TiHf2NbO8 (No. 12)
functional: PBEsol+U
cell volume per atom: 12.0 Å3/atom

TiReFeCo (P4mm)
functional: DFT-LDA
cell volume per atom: 12.2 Å3/atom

PtVSi (No. 194)
functional: MACE-MPA-0 (machine-learned potential)
cell volume per atom: 13.6 Å3/atom

ScTi3N4 (No. 221)
functional: PET-OMat-S (machine-learned potential)
cell volume per atom: 10.0 Å3/atom

W3NbC3 (No. 8)
functional: DFT (PBE)
cell volume per atom: 11.6 Å3/atom

Al3GaP4 (P-43m)
functional: PBEsol+D3(BJ)
cell volume per atom: 20.1 Å3/atom

metallic rhodium
functional: rev-vdW-DF2
cell volume per atom: 13.8 Å3/atom
experiment: volume 13.75 Å³/atom (diffraction)

bcc Fe (Im-3m)
functional: DFT (PBEsol)
cell volume per atom: 11.0 Å3/atom
experiment: volume 11.73 Å³/atom (diffraction)

Si3Ge5 (No. 215)
functional: GFN1-xTB (tight binding)
cell volume per atom: 23.4 Å3/atom

In2AlGaS6 (No. 146)
functional: DFT (PBEsol)
cell volume per atom: 19.6 Å3/atom

copper indium sulfide (No. 40)
functional: SevenNet-0+D3(BJ) (machine-learned potential)
cell volume per atom: 20.8 Å3/atom
experiment: CuInS2 (I-42d): volume 21.04 Å³/atom (diffraction)

rutile-type chromium dioxide
functional: DFT (PBEsol)
cell volume per atom: 9.3 Å3/atom
experiment: volume 9.50 Å³/atom (diffraction)

SiSn (No. 186)
functional: PET-OMAD-S (machine-learned potential)
cell volume per atom: 26.9 Å3/atom

InGa2Al3P6 (P31m)
functional: MACE-MPA-0 (machine-learned potential)
cell volume per atom: 21.8 Å3/atom

AgLiS (No. 63)
functional: DFT-LDA
cell volume per atom: 17.3 Å3/atom

Ni2GeSi (No. 11)
functional: PET-OMat-S (machine-learned potential)
cell volume per atom: 12.9 Å3/atom

RbKBi4 (No. 119)
functional: DFT (PBE)
cell volume per atom: 38.2 Å3/atom

Mg3HgF8 (P2/m)
functional: DFT (r2SCAN)
cell volume per atom: 12.1 Å3/atom

beta-tin-type indium(III) antimonide (No. 119)
functional: PW91
cell volume per atom: 28.9 Å3/atom
experiment: InSb (F-43m): volume 33.98 Å³/atom (diffraction)

InAlPAs (No. 160)
functional: DFT (PBEsol)
cell volume per atom: 24.1 Å3/atom

Nb2VCN2 (I4/mmm)
functional: PET-OMat-S (machine-learned potential)
cell volume per atom: 10.6 Å3/atom

silver tantalate (No. 167)
functional: DFT (PBEsol)
cell volume per atom: 12.0 Å3/atom
experiment: AgTaO3 (R3c): volume 12.10 Å³/atom (diffraction)

Al5PAs4 (R3m)
functional: DFT (PBE)
cell volume per atom: 23.0 Å3/atom

kawazulite (Bi2SeTe2)
functional: MACE-MPA-0+D3(BJ) (machine-learned potential)
cell volume per atom: 32.1 Å3/atom